[evGW0@r2SCAN] InGa2BP4 in R3m: computed smallest direct gap = 0.968 eV
[DFT (PBEsol)] NbTiRuC in P-6m2, no. 187: lowest optical phonon at the zone centre (negative if imaginary) = 48.42 cm⁻¹, resistivity from phonons at 300 K (in the basal plane) = 41.72 μΩ cm, resistivity from phonons at 300 K (along c) = 126.2 μΩ cm, electron-phonon coupling constant λ = 0.985, electrons' mean free path at 300 K = 2.640 nm
[r2SCAN+rVV10] PbCd3Se4 in Cm, no. 8: mean electron effective mass = 0.33 m_e
[DD-RSH-CAM] LaAlBr6 in Fm-3m, no. 225: computed smallest direct gap = 4.994 eV
[r2SCAN+D3(BJ)] Ta3S2 in I4/mmm, no. 139, at the lattice parameters of V3S2 (remark: doubtful: a control may not isolate what it is meant to, or may not be quite as described): lowest optical phonon at the zone centre (negative if imaginary) = 102.4 cm⁻¹
[HSE06 hybrid DFT] Cs2SrCaBr6 in Fm-3m: volume = 40.4 Å³/atom
[r2SCAN meta-GGA] LuHOSe in P2_1/m, no. 11: volume = 15.8 Å³/atom
[r2SCAN meta-GGA] Pb3FeNb2O9 in P-3m1, no. 164, at the lattice parameters of Ba3FeNb2O9 (remark: doubtful: a control may not isolate what it is meant to, or may not be quite as described; without LO-TO splitting): highest zone-center phonon frequency = 743 cm-1
[r2SCAN meta-GGA] Al2WO6 in P-31m, -2.4% biaxial strain in the (0001) plane: volume = 9.0 Å³/atom
[HSE06 hybrid DFT] cadmium germanium phosphide chalcopyrite, uniaxial [001] strain of -1%: computed smallest direct gap = 1.672 eV, energy relative to the unstrained cell = 0.433 meV/atom, uniaxial stress, positive in tension = -0.609 GPa; vs measured: unstrained CdGeP2 (I-42d): band gap 1.8 eV
[rVV10] HfPt2SSe5 in P3m1, no. 156: density of states within about 0.2 eV of the Fermi level = 0.077 states/eV per atom, shear modulus (Hill average) = 27.34 GPa, Young's modulus (Hill average) = 67.97 GPa, elastic constant C11 = 139.0 GPa, elastic constant C12 = 39.14 GPa, elastic constant C13 = 22.81 GPa
[HSE06 hybrid DFT] In3AlO6 in P-6m2: computed band gap = 2.78 eV
[HSE06 hybrid DFT] La2PtGa in Amm2, no. 38 (remark: doubtful: it includes the strain energy of another functional's geometry): formation energy = -0.92 eV/atom
[DFT (PBEsol)] Li5BiF8 in C2/m, no. 12 (remark: doubtful: it relaxed to a cell whose proportions differ from the given one's by over 8%): hole mass (harmonic mean over directions) = 3.024 m_e, shear modulus (Hill average) = 20.46 GPa, Young's modulus (Hill average) = 53.73 GPa, Poisson's ratio (Hill average) = 0.313, longitudinal speed of sound in a polycrystal = 4.277 km/s
[DFT (PBEsol)] Ti4Co2Al3Ga3 in I4/mmm, no. 139: net magnetic moment = 0.06 μB/atom
[r2SCAN+D4] SrAgPO4 in Cmcm, no. 63: mean electronic relative permittivity = 3.183, long-wavelength refractive index (mean over directions) = 1.784
[HSE06@PBE] NaTaN2 in R-3m, at 5 GPa: computed smallest direct gap = 3.186 eV
[PET-OMAD-S (machine-learned potential)] Ti5W3 in P4/mmm: bulk modulus = 142 GPa
[AM05] BaPdZn2Si in I4mm, no. 107: volume = 20.0 Å³/atom
[DFT-LDA] hafnium disulfide in Fd-3m, no. 227: volume = 21.4 Å³/atom
[PET-MAD-S 1.6 (machine-learned potential)] ZrTiSi2 in Amm2, no. 38: volume = 16.3 Å³/atom
[DFT (PBEsol)] Ta3NbMo2 in P4/mmm, no. 123: elastic constant C33 = 328.1 GPa, elastic constant C44 = 55.22 GPa, Poisson's ratio (Hill average) = 0.368, longitudinal speed of sound in a polycrystal = 4.763 km/s, transverse speed of sound in a polycrystal = 2.175 km/s, elastic Debye temperature = 285.4 K
[r2SCAN meta-GGA] Ag4CuNCl2 in Immm: lowest optical phonon at the zone centre (negative if imaginary) = -47.76 cm⁻¹
[rVV10] Hf2Pt2Se7Te in P3m1, no. 156, under an applied pressure of 8 GPa (remark: without LO-TO splitting): highest zone-center phonon frequency = 228 cm-1
[r2SCAN+D4] Rh2O3(II)-type indium oxide, uniaxial [010] strain of -0.75%: energy relative to the unstrained cell = 0.464 meV/atom, uniaxial stress, positive in tension = -1.605 GPa
[HSE06 hybrid DFT] Sr2H3Br in P-3m1, no. 164 (remark: doubtful): mean electron effective mass = 0.51 m_e
[r2SCAN+rVV10] InAl3PSb3 in Pmm2, no. 25: hole mass (harmonic mean over directions) = 0.192 m_e
[PET-MAD-S 1.6 (machine-learned potential)] RuCuZn in P4/nmm, no. 129: formation energy = -0.04 eV/atom
[MACE-MPA-0+D3(BJ) (machine-learned potential)] MgCdPt2O6 in R3: bulk modulus = 177 GPa
[r2SCAN+rVV10] NaSnN in P6_3mc, no. 186: volume = 17.2 Å³/atom; vs measured: volume 17.44 Å³/atom (220 K, diffraction)
[DFT-LDA] TaRu2Pt in I-4m2, no. 119: volume = 14.3 Å³/atom
[HSE06 hybrid DFT] YCu in P6_3/mmc, no. 194: computed band gap = 0.00 eV; vs measured: YCu (B2 (CsCl type), Pm-3m): band gap 0 eV (a metal, no gap)